Calculated properties

formula & space group & case & theory & remark & result & measured \\
\hline
Cd$_{3}$BeS$_{3}$Se & No. 160 & - & PET-OMAD-S (machine-learned potential) & - & cell volume per atom 22 Å3/atom & - \\
Al$_{3}$Fe & No. 221 & -3.6% isotropic strain within the (110) plane & DFT (PBE) & doubtful & cell volume per atom 13 Å3/atom & - \\
ScAlO$_{3}$ & No. 155 & +1.5% isotropic strain within the (10$\bar{1}$0) plane & DFT (PBEsol) & - & calculated energy band gap 4.3 eV & - \\
Li3OCl & Pm-3m & +2.25% biaxial strain in the (111) plane & GW (G₀W₀@PBE) & - & calculated energy band gap 7.0 eV & - \\
rutile HfO$_{2}$ & - & - & GW (G₀W₀@PBE) & - & calculated energy band gap 5.4 eV & HfO2 (phase not stated): band gap 5.6 eV (approximate, gate dielectric) \\
InGaP$_{2}$ & No. 156 & - & DFT (PBEsol) & doubtful: it includes the strain energy of another functional's geometry & enthalpy of formation -0.3 eV per atom & - \\
CsLaNb$_{2}$O$_{7}$ & No. 123 & +1.5% uniaxial deformation along [001] & MACE-MPA-0 (machine-learned potential) & - & cell volume per atom 16 Å3/atom & unstrained CsLaNb2O7 (P4/mmm): volume 15.49 Å³/atom (296 K, diffraction) \\
ZnTe & - & - & DFT (PBEsol) & doubtful & low-frequency dielectric constant 11 & static permittivity 10.4 (cubic, 300 K) \\